Computed values

crystal & symmetry & case & theory & remark & result & experiment \\
\hline
IrTe2 & P-3m1 & - & PBE & - & mass density 9.845 g/cc; avg. NN distance r$_{NN}$ 2.670 Å; a-axis lattice constant 3.977 Å; cell parameter along the c axis 5.508 Å; ⟨d$_{NN}$⟩ (Ir site, 6-fold coordination) 2.670 Å & density = 10.3 g/cm³ (X-ray density), a = 3.932, c = 5.397 Å (trigonal 1T (CdI2-type), single crystal, 300 K, powder XRD) \\
TiSiC$_2$ & No. 186 & - & PBE & - & average volume per atom 11.8 A^3/atom & - \\
GaScN$_2$ & No. 123 & - & PBEsol & - & lowest optical-branch frequency at the BZ center (negative for an imaginary mode) 103.5 cm^-1 & - \\
GaB$_7$N$_8$ & No. 44 & 1.5 GPa & r2SCAN+D3(BJ) & - & average volume per atom 9.4 A^3/atom & - \\
Sn$_2$Ni$_2$Cu$_3$Ag & No. 38 & biaxial ε$_∥$ = +1.5%, (010) plane & LDA & - & density of states N(E) averaged over approximately E$_F$ ± 0.2 eV 0.467 states/eV per atom & - \\
GeGa$_3$SbS$_7$ & No. 156 & - & rVV10 & - & mass density 4.173 g/cc; avg. NN distance r$_{NN}$ 2.546 Å; a-axis lattice constant 3.707 Å; cell parameter along the c axis 21.00 Å; ⟨d$_{NN}$⟩ (Ga site, 6-fold coordination) 2.580 Å & - \\
Sn$_3$HfS$_8$ & - & two-dimensional crystal & HSE06@PBE & - & theoretical direct gap E$_g$,dir 2.164 eV & - \\
Cu2GaInO4 & P-3m1 & - & SevenNet-0+D3(BJ) (machine-learned potential) & - & B$_0$ 140 GPa & - \\
Al$_2$Sc$_5$LaO$_{12}$ & No. 8 & constrained to the LaY$_5$Al$_2$O$_{12}$ lattice & r²SCAN & doubtful & effective mass of electrons 8.78 m₀ & - \\
calcium titanate & No. 221 & - & PBEsol0 & - & theoretical direct gap E$_g$,dir 4.501 eV & CaTiO3 (orthorhombic perovskite, Pnma): smallest direct gap = 3.5 eV (Gamma-Gamma, approximate) \\
Re4Se5S3 & Cm & - & rev-vdW-DF2 & - & E$_{form}$ -0.29 eV/atom & - \\
cerium tritelluride & - & two-dimensional crystal & PBEsol & doubtful & work function φ 4.64 eV & - \\
L12 Pt$_3$Mn & No. 221 & - & PBE & doubtful & density of states N(E) averaged over approximately E$_F$ ± 0.2 eV 0.848 states/eV per atom; mean carrier speed at the Fermi energy 3.746 10⁵ m/s & - \\
Cd2Hg6S7Se & Cm & - & PBEsol & - & mass density 6.973 g/cc; avg. NN distance r$_{NN}$ 2.548 Å; a-axis lattice constant 28.20 Å; b-axis length 4.181 Å; cell parameter along the c axis 7.239 Å; conventional unit cell angle β 104.9 degrees & - \\
ZnCNi$_3$ & No. 221 & +3% equibiaxial strain in (001), other strain components zero & LDA (VWN) & - & density of states N(E) averaged over approximately E$_F$ ± 0.2 eV 0.853 states/eV per atom & - \\
Mn$_3$Na$_2$O$_7$ & No. 2 & - & r²SCAN & - & largest local magnetic moment (spin contribution) 2.920 μ_B & - \\